Simulation summary

Compound  Symmetry  Case  Method  Remark  Result  expt.
TiNbN2  P-6m2  (11-20) surface, 7.3 Å film  PBE  -  specific surface energy 2.49 J m-2  -
(001)-oriented monoclinic Al4GeO8 surface  C2/m  22.7 Å thick film  PBEsol  -  specific surface energy 1.66 J m-2  -
(110)-oriented bcc Fe surface  Im-3m  22.0 Å thick film  LDA  -  WF 5.12 eV  work function = 5.12 eV ((110) face)
trigonal SnHf2Ba3O9  P-3m1  neutral Hf-on-Ba antisite (site 1 of 2), relative to the pure elements, supercell of 30 atoms  PBE  doubtful  defect formation energy 1.68 eV  -
O3-NaTiO2  R-3m  neutral Ti-on-Na antisite, 28-atom cell  PBE  -  average nearest-neighbor outward relaxation at the defect site -0.078 Å; maximum host-atom displacement 0.142 Å  -
Si-II  -  neutral monovacancy, relative to the pure elements, supercell of 32 atoms  PET-OMAD-S (machine-learned potential)  -  defect formation energy 1.15 eV  Si (Fd-3m): vacancy formation energy = 3.6 eV (EPR)
(001)-oriented body-centered tetragonal In surface  -  13.6 Å thick film  r²SCAN  -  density of states within about 0.2 eV of the Fermi energy 0.407 states/eV per atom  -
InGaAsBi  R3m  (11-20) surface, 13.2 Å film  r²SCAN  -  calculated band gap 0.48 eV  -
(001)-oriented orthorhombic CsI3 surface  Pnma  15.7 Å thick film  PBE  -  ionization potential (IP) 6.07 eV  -
InGaAlN3  Cm  Ge substituting for In (site 1 of 2), 1 in 6  LDA  doubtful: it includes the strain energy of another functional's geometry  energy of substitution 0.28 eV  -
4H-SnS2  P63mc  -  HSE06@PBE  -  calculated smallest direct gap 2.208 eV  SnS2 (CdI2 type, P-3m1): smallest direct gap = 2.88 eV (single crystal, forbidden direct transitions, optical absorption)
rhombohedral Cu3Pt2  R-3m  -  PBEsol  -  V/N 13.1 Å³ per atom  -
CuCoSi2  -  film with its surfaces parallel to the (010) planes, ~11 Å thick, indexed on the ordered crystal's axes, outermost Cu replaced by Au  rev-vdW-DF2  -  density of states within about 0.2 eV of the Fermi energy 0.534 states/eV per atom  -
CdGeSn4S3Se3  P2/m  -  SCAN  -  calculated band gap 0.00 eV  -
In2BrI  Amm2  (010) surface, 7.0 Å film  PBEsol  -  ionization potential (IP) 5.07 eV  -
(001)-oriented NaCl-type BaSe surface  -  16.4 Å thick film  WC  -  ionization potential (IP) 4.30 eV  BaSe (cubic, Fm-3m): ionisation energy = 4.7 eV (298 K, photoelectric threshold)